First-principles data

Ba$_2$PoTe [P4/mmm, no. 123] | PBEsol | volume: 43.1 Å³/atom
NiGaO3 [P63/mmc], -0.5% biaxial strain in the (11-20) plane | PBEsol | volume: 9.8 Å³/atom
InTlRbCsO$_4$ [P2/m, no. 10] | SevenNet-0 (machine-learned potential) | volume: 17.6 Å³/atom
Pd2AuZn6 [P-62m] | vdW-DF3-opt2 | volume: 14.8 Å³/atom
ScInS2 [R3m], -1.2% biaxial strain in the (0001) plane | BLYP | volume: 24.4 Å³/atom
sodium calcium lutetium hydride (NaCaLuH$_6$) [P$\bar{6}$, no. 174] | PBEsol | volume: 10.5 Å³/atom
Zr3N4 [R-3m], -0.8% biaxial strain in the (0001) plane | PET-OMAD-S (machine-learned potential) | volume: 11.9 Å³/atom; vs experiment: unstrained Zr3N4 (I-43d): volume = 10.94 Å³/atom (diffraction)
KTaF6 [P42/mcm] | PBEsol | volume: 17.1 Å³/atom
Y2LuInO [P4/mmm] | LDA | volume: 19.9 Å³/atom
wurtzite GaP [P6$_3$mc, no. 186] | r2SCAN | volume: 20.3 Å³/atom; vs experiment: GaP (F-43m): volume = 20.24 Å³/atom (diffraction)
SrMg2Cu [R3m] | SevenNet-l3i5 (machine-learned potential) | volume: 27.2 Å³/atom
silver mercury gallium sulfide (AgHg$_2$GaS$_4$) [I$\bar{4}$2m, no. 121] | r2SCAN | volume: 23.7 Å³/atom